Crystal & Space group & Case & Theory & Remark & Result & experiment \\
\hline
P2Se5 & Fdd2 & - & diffusion Monte Carlo on cohesion (with LDA's fixed nodes, against r2SCAN+rVV10) & - & DMC correction to E_coh -0.18 eV/atom & - \\
Co4Ni3 & I4/mmm & - & r2SCAN meta-GGA & - & maximum atomic magnetic moment μ_max 1.98 Bohr magnetons; J_s 1.49 T; absolute value of the spin polarization at E_F 67.4 %; magnetic energy difference ΔE = E_other − E_FM (lowest-energy other order) 19 meV per magnetic atom & - \\
B3CoNb & Cmcm & - & DFT (PBEsol) & - & bulk modulus 307 GPa & - \\
BGeNi4 & P21/m & - & r2SCAN meta-GGA & - & magnetization M 0.00 Bohr magnetons per atom & - \\
Co2La2O3S2 & I4/mmm & (105) slab & r2SCAN meta-GGA & may be polar & surface energy σ 0.86 J/m² & - \\
Co3MgO6 & C2/m & - & r2SCAN meta-GGA & the magnetic order is undecided & magnetization M 0.00 Bohr magnetons per atom & - \\
BPt2Sr & P6222 & (11-20) slab & r2SCAN meta-GGA & - & work function Φ 3.06 eV & - \\
AuGa4Rh5 & P4/mmm & - & r2SCAN meta-GGA & - & shear modulus μ 80 GPa; Young's modulus E 213 GPa & - \\
CaO4Rh2 & Pnma & - & r2SCAN+rVV10 & - & shear modulus μ 89 GPa; Young's modulus E 234 GPa & - \\
MAX-phase CGeV2 & - & no spin & r2SCAN meta-GGA & - & ΔH_f -0.54 eV/atom & - \\
Ni4O12P3 & I-42d & - & r2SCAN+U & the magnetic order is undecided & maximum atomic magnetic moment μ_max 1.70 Bohr magnetons; J_s 0.42 T; absolute value of the spin polarization at E_F 100 %; magnetic energy difference ΔE = E_other − E_FM (lowest-energy other order) 2 meV per magnetic atom & - \\
As4BaNi8 & I4/m & (001) slab, no spin & r2SCAN meta-GGA & - & surface energy σ 1.18 J/m² & - \\
C40 TaSi2 & P6422 & - & r2SCAN meta-GGA & - & shear modulus μ 156 GPa; Young's modulus E 371 GPa & shear modulus = 151 GPa (295 K, resonant ultrasound spectroscopy), Young's modulus = 357 GPa \\
Mn5O8 & C2/m & (001) slab & r2SCAN meta-GGA & may be polar & surface energy σ 1.12 J/m² & - \\
CIn2Ti4 & Pnnm & - & r2SCAN meta-GGA & - & maximum atomic magnetic moment μ_max 0.45 Bohr magnetons; J_s 0.00 T; absolute value of the spin polarization at E_F 0.00 %; magnetic energy difference ΔE = E_other − E_FM (lowest-energy other order) -10 meV per magnetic atom & - \\
LaTh3Bi4 & Cmmm & - & derived from the RPA on the volume (on r2SCAN's orbitals) & - & thorium mass per unit volume (RPA) 4.30 g cm⁻³ & - \\
Cu2O3Sr & Cmmm & - & r2SCAN+U & - & bulk modulus 108 GPa & - \\
CaGa4Pt6 & P-6m2 & (30-31) slab & r2SCAN meta-GGA & - & surface energy σ 1.39 J/m² & - \\
Sr2Ta2O7 & Cmcm & - & TASK & - & calculated TASK lowest direct band gap minus fundamental band gap 0.00 eV & - \\
Ba3Lu2O7 & I4/mmm & - & r2SCAN meta-GGA & - & bulk modulus 102 GPa & - \\
BaO2Tl2 & R-3m & - & r2SCAN meta-GGA & - & volume per atom 23.1 A^3/atom & - \\
ThCN & C2/m & (201) surface & r2SCAN meta-GGA & - & surface energy σ 0.87 J/m² & - \\
B2CoMn2 & P4/mbm & - & r2SCAN meta-GGA & - & maximum atomic magnetic moment μ_max 2.78 Bohr magnetons; J_s 1.78 T; absolute value of the spin polarization at E_F 48 %; magnetic energy difference ΔE = E_other − E_FM (lowest-energy other order) 95 meV per magnetic atom & - \\
Ag2GeS4Sr & Ama2 & - & the RPA on the volume (on r2SCAN's orbitals) & - & equilibrium volume V_0 within the random phase approximation (RPA) 22.02 A^3/atom & - \\